Computed values

LiAlO2 (Pna21) | Boltzmann equation in r2SCAN | share of the lattice thermal conductivity that is tunnelling between modes at 300 K by the Boltzmann equation in r2SCAN: 1.58 % | ratio of the best direction's lattice thermal conductivity to the worst's at 300 K by the Boltzmann equation in r2SCAN: 1.10 | lattice thermal conductivity in its worst direction at 300 K by the Boltzmann equation in r2SCAN: 24.91 W/(m K) | mean width of the phonons, as a share of their frequency, at 300 K by the Boltzmann equation in r2SCAN: 0.72 % | mean lattice thermal conductivity at 300 K by the Boltzmann equation in r2SCAN: 26.01 W/(m K) | mean lattice thermal conductivity in r2SCAN at 300 K in grains of 20 nm: 8.5 W/(m K); vs lab value: LiAlO2 (P41212): thermal conductivity 13.5 W/(m K) (300 K, experimental value quoted from Ortiz et al.)
2H-tungsten disulphide (P63/mmc) | Boltzmann equation in r2SCAN+rVV10 | share of the lattice thermal conductivity that is tunnelling between modes at 300 K by the Boltzmann equation in r2SCAN: 0.00 % | ratio of the best direction's lattice thermal conductivity to the worst's at 300 K by the Boltzmann equation in r2SCAN: 51.88 | lattice thermal conductivity in its worst direction at 300 K by the Boltzmann equation in r2SCAN: 3.88 W/(m K) | mean width of the phonons, as a share of their frequency, at 300 K by the Boltzmann equation in r2SCAN: 0.10 % | mean lattice thermal conductivity in r2SCAN with dispersion forces at 300 K: 135.4 W/(m K); vs lab value: thermal conductivity 53 W/(m K) (bilayer)
CuBe2BS4 (Pmn21) | Boltzmann equation in r2SCAN+rVV10 | share of the lattice thermal conductivity that is tunnelling between modes at 300 K by the Boltzmann equation in r2SCAN: 1.12 % | ratio of the best direction's lattice thermal conductivity to the worst's at 300 K by the Boltzmann equation in r2SCAN: 1.21 | lattice thermal conductivity in its worst direction at 300 K by the Boltzmann equation in r2SCAN: 17.40 W/(m K) | mean width of the phonons, as a share of their frequency, at 300 K by the Boltzmann equation in r2SCAN: 0.78 % | mean lattice thermal conductivity in r2SCAN with dispersion forces at 300 K: 19.0 W/(m K)
Ga3VO7 (R3m) | Boltzmann equation in r2SCAN | share of the lattice thermal conductivity that is tunnelling between modes at 300 K by the Boltzmann equation in r2SCAN: 11.28 % | ratio of the lattice thermal conductivity in r2SCAN at 300 K in the best direction to that in the worst: 1.1 | lattice thermal conductivity in r2SCAN at 300 K in the worst direction: 3.92 W/(m K) | mean width of the phonons, as a share of their frequency, in r2SCAN at 300 K: 3.9 % | mean lattice thermal conductivity at 300 K by the Boltzmann equation in r2SCAN: 4.14 W/(m K)
MgNi3O7 (P63) | Boltzmann equation in r2SCAN | share of the lattice thermal conductivity that is tunnelling between modes at 300 K by the Boltzmann equation in r2SCAN: 3.13 % | ratio of the lattice thermal conductivity in r2SCAN at 300 K in the best direction to that in the worst: 5.5 | lattice thermal conductivity in r2SCAN at 300 K in the worst direction: 4.54 W/(m K) | mean width of the phonons, as a share of their frequency, in r2SCAN at 300 K: 0.7 % | mean lattice thermal conductivity at 300 K by the Boltzmann equation in r2SCAN: 18.09 W/(m K)
YAgO2 (P21/c) | Boltzmann equation in r2SCAN | share of the lattice thermal conductivity that is tunnelling between modes at 300 K by the Boltzmann equation in r2SCAN: 11.41 % | ratio of the best direction's lattice thermal conductivity to the worst's at 300 K by the Boltzmann equation in r2SCAN: 1.68 | lattice thermal conductivity in its worst direction at 300 K by the Boltzmann equation in r2SCAN: 2.59 W/(m K) | mean width of the phonons, as a share of their frequency, at 300 K by the Boltzmann equation in r2SCAN: 2.97 % | mean lattice thermal conductivity at 300 K by the Boltzmann equation in r2SCAN: 3.74 W/(m K)
2H-tungsten diselenide | Boltzmann equation in r2SCAN+rVV10 | share of the lattice thermal conductivity that is tunnelling between modes at 300 K by the Boltzmann equation in r2SCAN: 0.00 % | ratio of the best direction's lattice thermal conductivity to the worst's at 300 K by the Boltzmann equation in r2SCAN: 21.11 | lattice thermal conductivity in its worst direction at 300 K by the Boltzmann equation in r2SCAN: 2.72 W/(m K) | mean width of the phonons, as a share of their frequency, at 300 K by the Boltzmann equation in r2SCAN: 0.20 % | mean lattice thermal conductivity in r2SCAN with dispersion forces at 300 K: 39.24 W/(m K); vs lab value: thermal conductivity 40 W/(m K) (in the basal plane, 295 K, time-domain thermoreflectance)
In5As3Se3 (Pmm2) | Boltzmann equation in r2SCAN+rVV10 | share of the lattice thermal conductivity that is tunnelling between modes at 300 K by the Boltzmann equation in r2SCAN: 2.87 % | mean width of the phonons, as a share of their frequency, at 300 K by the Boltzmann equation in r2SCAN: 1.41 % | mean lattice thermal conductivity at 300 K by the Boltzmann equation in r2SCAN: 3.25 W/(m K)
α-boric oxide | Boltzmann equation in r2SCAN | share of the lattice thermal conductivity that is tunnelling between modes at 300 K by the Boltzmann equation in r2SCAN: 4.27 % | ratio of the best direction's lattice thermal conductivity to the worst's at 300 K by the Boltzmann equation in r2SCAN: 2.16 | lattice thermal conductivity in its worst direction at 300 K by the Boltzmann equation in r2SCAN: 5.08 W/(m K) | mean width of the phonons, as a share of their frequency, at 300 K by the Boltzmann equation in r2SCAN: 1.13 % | mean lattice thermal conductivity in r2SCAN at 300 K: 9 W/(m K); vs lab value: B2O3 (amorphous): thermal conductivity 0.58 W/(m K) (300 K)
RbNaMgCl4 (Pmc21) | Boltzmann equation in r2SCAN | share of the lattice thermal conductivity that is tunnelling between modes at 300 K by the Boltzmann equation in r2SCAN: 32.70 % | ratio of the best direction's lattice thermal conductivity to the worst's at 300 K by the Boltzmann equation in r2SCAN: 2.39 | lattice thermal conductivity in its worst direction at 300 K by the Boltzmann equation in r2SCAN: 0.64 W/(m K) | mean width of the phonons, as a share of their frequency, at 300 K by the Boltzmann equation in r2SCAN: 5.35 % | mean lattice thermal conductivity in r2SCAN at 300 K: 0.95 W/(m K)
Ru4Os5Ga3Al3Si9 (P-1), temperature: 300 | Boltzmann equation in r2SCAN | share of the lattice thermal conductivity that is tunnelling between modes at 300 K by the Boltzmann equation in r2SCAN: 10.33 %
Mg3CdPo4 (Pmn21) | Boltzmann equation in r2SCAN+rVV10 | share of the lattice thermal conductivity that is tunnelling between modes at 300 K by the Boltzmann equation in r2SCAN: 4.50 % | ratio of the best direction's lattice thermal conductivity to the worst's at 300 K by the Boltzmann equation in r2SCAN: 1.32 | lattice thermal conductivity in its worst direction at 300 K by the Boltzmann equation in r2SCAN: 1.80 W/(m K) | mean width of the phonons, as a share of their frequency, in r2SCAN with dispersion forces at 300 K: 2.2 % | mean lattice thermal conductivity at 300 K by the Boltzmann equation in r2SCAN: 2.06 W/(m K)
Zn4TeSe3 (P-43m) | Boltzmann equation in r2SCAN+rVV10 | share of the lattice thermal conductivity that is tunnelling between modes at 300 K by the Boltzmann equation in r2SCAN: 1.60 % | ratio of the best direction's lattice thermal conductivity to the worst's at 300 K by the Boltzmann equation in r2SCAN: 1.00 | lattice thermal conductivity in its worst direction at 300 K by the Boltzmann equation in r2SCAN: 13.91 W/(m K) | mean width of the phonons, as a share of their frequency, at 300 K by the Boltzmann equation in r2SCAN: 1.12 % | mean lattice thermal conductivity in r2SCAN with dispersion forces at 300 K: 13.9 W/(m K)
K2Ca6Si4O15 (P2/c) | Boltzmann equation in r2SCAN | share of the lattice thermal conductivity that is tunnelling between modes at 300 K by the Boltzmann equation in r2SCAN: 27.00 % | mean width of the phonons, as a share of their frequency, at 300 K by the Boltzmann equation in r2SCAN: 2.30 %
ordered In0.75Ga0.25Sb (P-43m) | Boltzmann equation in r2SCAN+rVV10 | share of the lattice thermal conductivity that is tunnelling between modes at 300 K by the Boltzmann equation in r2SCAN: 0.94 % | ratio of the best direction's lattice thermal conductivity to the worst's at 300 K by the Boltzmann equation in r2SCAN: 1.00 | lattice thermal conductivity in its worst direction at 300 K by the Boltzmann equation in r2SCAN: 11.78 W/(m K) | mean width of the phonons, as a share of their frequency, at 300 K by the Boltzmann equation in r2SCAN: 0.83 % | mean lattice thermal conductivity in r2SCAN with dispersion forces at 300 K: 11.8 W/(m K)
CdSb2 (Pna21) | Boltzmann equation in r2SCAN+rVV10 | share of the lattice thermal conductivity that is tunnelling between modes at 300 K by the Boltzmann equation in r2SCAN: 2.13 % | ratio of the best direction's lattice thermal conductivity to the worst's at 300 K by the Boltzmann equation in r2SCAN: 1.14 | lattice thermal conductivity in its worst direction at 300 K by the Boltzmann equation in r2SCAN: 2.79 W/(m K) | mean width of the phonons, as a share of their frequency, at 300 K by the Boltzmann equation in r2SCAN: 1.92 % | mean lattice thermal conductivity at 300 K by the Boltzmann equation in r2SCAN: 2.96 W/(m K)